{"compound": "Hf3Sb", "space_group": "Pm-3n", "method": "PBEsol", "remark": "without LO-TO splitting", "highest Γ-point phonon frequency [cm-1]": 200}
{"compound": "Sc3In3AlGaN8", "space_group": "P2/m", "method": "LDA", "remark": "doubtful: it includes the strain energy of another functional's geometry", "enthalpy of formation [eV atom⁻¹]": -1.03}
{"compound": "Sn4PN7", "space_group": "R3", "method": "r2SCAN", "density [g/cm³]": 6.858, "average nearest-neighbour interatomic distance [angstrom]": 1.744, "length of lattice vector a [angstrom]": 7.492, "unit-cell parameter c [angstrom]": 9.024, "mean nearest-neighbor distance dNN(N) [angstrom]": 1.512, "mean nearest-neighbor distance dNN(P) [angstrom]": 1.696}
{"compound": "FrInS2", "space_group": "C2/c", "method": "PBEsol", "average volume per atom [A^3/atom]": 34.8}
{"compound": "geversite (PtSb2)", "system": "-2.25% (001) biaxial strain", "method": "PBEsol", "average volume per atom [A^3/atom]": 21.8, "lab value": "unstrained PtSb2 (Pa-3): volume 22.28 Å³/atom (diffraction)"}
{"compound": "TiPd7", "space_group": "I4/mmm", "system": "+2.4% (100) biaxial strain, out-of-plane dimension fixed", "method": "r2SCAN", "remark": "without LO-TO splitting", "highest Γ-point phonon frequency [cm-1]": 198}
{"compound": "ZnSc2In", "space_group": "Pmmm", "method": "MS2", "average volume per atom [A^3/atom]": 20.1}
{"compound": "SrO2", "space_group": "C2/c", "system": "2.5 GPa", "method": "PBEsol", "average volume per atom [A^3/atom]": 14.3, "lab value": "SrO2 (I4/mmm) at ambient pressure: volume 13.76 Å³/atom (diffraction)"}
{"compound": "HgPt3Al8", "space_group": "Pm-3m", "method": "HSE06", "enthalpy of formation [eV atom⁻¹]": -0.76}
{"compound": "HfSiS4", "space_group": "I41/amd", "method": "r2SCAN+D3(BJ)", "remark": "without LO-TO splitting", "highest Γ-point phonon frequency [cm-1]": 596}
{"compound": "NbVMo2", "space_group": "P4/mmm", "method": "HSE06", "remark": "without LO-TO splitting", "highest Γ-point phonon frequency [cm-1]": 289}
{"compound": "KLiSe", "space_group": "P4/nmm", "method": "LDA", "calculated band gap [eV]": 2.68}